Formula & Symmetry & Functional & Remark & Result & measured \\
\hline
Sc$_{3}$P & Pnma & r2SCAN+rVV10//rev-vdW-DF2 & not checked against measurements; counts from a magnetic state of an element, which rev-vdW-DF2 finds nonmagnetic & energy of formation (from solid Sc and black phosphorus) -0.92 eV per atom & - \\
RhBr$_{3}$ & C2/m & RPBE//rev-vdW-DF2 & not checked against measurements; has imaginary modes & energy of formation (from solid Rh and Br₂ gas) -0.40 eV per atom & - \\
IrP$_{2}$ & P2$_{1}$/c & rev-vdW-DF2 & not checked against measurements & energy of formation (from solid Ir and black phosphorus) -0.74 eV per atom & - \\
ZrSi2 & Cmcm & DFT (r2SCAN) & - & energy of formation -0.66 eV per atom & formation enthalpy -159.4 kJ/mol, or -0.5507 eV/atom (orthorhombic, 298 K) \\
Pt$_{2}$Al$_{3}$ & P$\bar{3}$m1 & r2SCAN+rVV10//rev-vdW-DF2 & - & energy of formation -1.06 eV per atom & formation enthalpy -475 kJ/mol, or -0.9846 eV/atom (quoted from the de Boer and Pretorius compilations) \\
B20 CoSi & P2$_{1}$3 & RPBE//rev-vdW-DF2 & - & energy of formation -0.55 eV per atom & formation enthalpy -100 kJ/mol (298 K) \\
VBr2 & C2/m & r2SCAN+rVV10//rev-vdW-DF2 & not checked against measurements; open d shells are described poorly without a U & energy of formation (from solid V and Br₂ gas) -1.50 eV per atom & - \\
Pd$_{5}$Al$_{3}$ & Pbam & rev-vdW-DF2 & counts from a falsely ferromagnetic state of an element & energy of formation -0.85 eV per atom & - \\
MoAl$_{5}$ & P6$_{3}$22 & r2SCAN+rVV10//rev-vdW-DF2 & - & energy of formation -0.26 eV per atom & - \\
MoN & Pnma & DFT (r2SCAN) & - & energy of formation -0.50 eV per atom & MoN (phase not stated): formation enthalpy -17 kcal/mol \\
Zr$_{3}$Al$_{2}$ & P4$_{2}$/mnm & r2SCAN+rVV10//rev-vdW-DF2 & - & energy of formation -0.45 eV per atom & formation enthalpy -245 kJ/mol (tetragonal Al2Zr3 type (tP20), 298 K, solution calorimetry in liquid Al) \\
HfC & Fm$\bar{3}$m & r2SCAN+rVV10 on rescaled r2SCAN geometries & - & energy of formation -1.17 eV per atom & formation enthalpy -218.8 kJ/mol (cubic, 298 K) \\
B6C & Cmcm & optB88-vdW//rev-vdW-DF2 & not checked against measurements & energy of formation -0.06 eV per atom & - \\
β-ZrI$_{2}$ & - & optB88-vdW//rev-vdW-DF2 & not checked against measurements & energy of formation (from solid Zr and I₂ gas) -1.24 eV per atom & - \\
CrB-type HfAl & - & rev-vdW-DF2 & - & energy of formation -0.40 eV per atom & formation enthalpy -79.79 kJ/mol (direct synthesis calorimetry) \\
NbP$_{2}$ & C2/m & rev-vdW-DF2 & not checked against measurements & energy of formation (from solid Nb and black phosphorus) -0.74 eV per atom & - \\